{"formula": "AlB2-type HfB2", "case": "uniaxially strained by +2% along [0001]", "xc": "PBEsol", "softest optical mode frequency at q = 0 (negative if unstable) [cm-1]": 437.2}
{"formula": "Mn2Au3", "sg": "I4/mmm, tetragonal", "case": "biaxially strained by +1% in the (001) plane", "xc": "TM", "magnetic moment [μ_B/atom]": 1.63}
{"formula": "Y3Pd2Al7", "sg": "R-3m, rhombohedral", "xc": "MACE-MPA-0 (machine-learned potential)", "formation energy from the elements [eV atom⁻¹]": -0.71}
{"formula": "Ag4CuCl5", "sg": "R3m, rhombohedral", "case": "biaxially strained by +0.8% in the (0001) plane", "xc": "GFN1-xTB (tight binding)", "conduction-band effective mass [m0]": 0.81}
{"formula": "PbHfSe3", "sg": "Pm-3m, cubic", "xc": "PBEsol", "bulk modulus K [GPa]": 72}
{"formula": "CdHg7S6Se2", "sg": "P3m1, trigonal", "xc": "AK13", "conduction-band effective mass [m0]": 0.07}
{"formula": "C7H6FN3O4S2", "sg": "P1, triclinic", "xc": "r²SCAN+D3(BJ)", "mean atomic volume [A^3/atom]": 10.9}
{"formula": "CsAu", "sg": "Pm-3m, cubic", "case": "pressurized to 4 GPa", "xc": "rSCAN", "conduction-band effective mass [m0]": 0.21}
{"formula": "Mg2AlNbO6", "sg": "Fm-3m", "xc": "PBEsol", "calculated smallest valence-to-conduction band gap at the same k-point [eV]": 1.655}
{"formula": "LiAlTe2", "sg": "I-42d, tetragonal", "xc": "GLLB-SC", "conduction-band effective mass [m0]": 0.39}
{"formula": "La2ScInN", "sg": "P4/mmm, tetragonal", "xc": "PBEsol", "bulk modulus K [GPa]": 81}
{"formula": "MoGa2", "sg": "P6222", "case": "+1.5% biaxial strain in the (0001) plane, other dimensions held", "xc": "r²SCAN", "near-Fermi-level density of states (DOS, window half-width ≈ 0.4 eV) [states/eV per atom]": 0.385, "energy difference ΔE with respect to the unstrained lattice [meV/atom]": 8.041, "average in-plane stress (σxx + σyy)/2 (tensile > 0) [GPa]": 4.923}
{"formula": "Ag2AlGaSe4", "sg": "I-4, tetragonal", "case": "biaxially strained by +1.6% in the (001) plane", "xc": "r²SCAN", "conduction-band effective mass [m0]": 0.13}
{"formula": "BaSiO3", "sg": "P2_12_12_1, orthorhombic", "case": "biaxially strained by -1.2% in the (100) plane", "xc": "CHGNet 0.3.0 (machine-learned potential)", "mean atomic volume [A^3/atom]": 16.5}
{"formula": "Sn2Ge2SeTe3", "sg": "Pm, monoclinic", "xc": "r²SCAN0", "calculated smallest valence-to-conduction band gap at the same k-point [eV]": 1.656}
{"formula": "2H-NbTe2", "xc": "HSE06+D3(BJ)", "mean atomic volume [A^3/atom]": 24.5, "measured": "NbTe2 (C2/m): volume 26.20 Å³/atom (diffraction)"}